Simulation summary

| Crystal | Space group | Case | Method | Remark | Result | experiment |
|---|---|---|---|---|---|---|
| Ag | Fm-3m | +1.5% biaxial strain in the (110) plane | DFT (r2SCAN) | - | density of states within about 0.2 eV of the Fermi level 0.260 states/eV per atom; mean Fermi velocity 14.66 10⁵ m/s; energy relative to the unstrained cell 3.270 meV/atom; mean in-plane stress, positive in tension 2.235 GPa | - |
| trigonal SrPbTeO₆ | #149 | - | DFT-PBEsol | - | electron effective mass 0.40 electron masses | - |
| Ca2GeSe4 | Cmmm | - | hybrid DFT (HSE06) | - | calculated smallest direct gap 0.443 eV | - |
| tetragonal MgLa₂CoAu | #123 | - | DFT (r2SCAN) | - | formation energy -0.27 eV per atom | - |
| Ag2Se | Pn-3m | - | DFT (r2SCAN) | - | calculated band gap 1.71 eV | Ag2Se (P212121): band gap = 0.2 eV (polycrystal) |
| tetragonal Li₂BaGeO₄ | #121 | - | MACE-MPA-0 (machine-learned potential) | - | bulk modulus 78 GPa | - |
| pyrite-type MgSe₂ | - | - | DFT-PBEsol | - | hole mass (harmonic mean over directions) 0.705 m_e | - |
| tetragonal RuMnPt₃Ni | #99 | P = 2 GPa | DFT (r2SCAN) | doubtful | density of states within about 0.2 eV of the Fermi level 0.913 states/eV per atom; spin polarisation near the Fermi level -30.34 %; largest spin moment on one atom 4.010 μB | - |
| monoclinic MgCd₂Cl₆ | #12 | same cell size and shape as MgZn₂Cl₆ | evGW0@r2SCAN | - | calculated band gap 6.50 eV | - |
| La4IrO7 | C2/m | at 4 GPa | DFT (r2SCAN) | - | lattice constant a 13.51 Å; lattice constant b 3.927 Å; lattice constant c 9.340 Å; density 7.910 g/cm³; mean distance to the nearest neighbour 2.208 Å; shortest distance from O to its first shell of neighbours 1.964 Å | - |
| trigonal CsMnFeCl₆ | #163 | - | SOGGA | not the ground state; doubtful: it includes the strain energy of another functional's geometry | energy relative to the P312 order -0.038 meV/atom | - |
| orthorhombic NbMoSi | #62 | - | PET-OMat-S (machine-learned potential) | - | bulk modulus 206 GPa | - |
| tetragonal Ca₂MgCu₄Ga₃ | #115 | - | DFT-PBEsol | - | density of states within about 0.2 eV of the Fermi level 0.451 states/eV per atom | - |
| orthorhombic Cu₂ZnGeS₄ (CZGS) | #40 | -0.75% (100) biaxial strain | DFT (r2SCAN) | - | lattice constant a 7.779 Å; lattice constant b 7.420 Å; lattice constant c 10.39 Å; density 4.358 g/cm³; mean distance to the nearest neighbour 2.254 Å; shortest distance from S to its first shell of neighbours 2.219 Å | unstrained Cu2ZnGeS4 (orthorhombic wurtz-stannite, Pmn21): density = 4.35 g/cm³ (calculated from X-ray cell) |
| C6H8As2O4S | P21/m | - | rVV10 | - | lowest optical phonon at the zone centre (negative if imaginary) -946.9 cm⁻¹ | - |
| trigonal AgLi₂LaBi₂ | #164 | - | MACE-MPA-0 (machine-learned potential) | - | volume 24.5 Å³ per atom | - |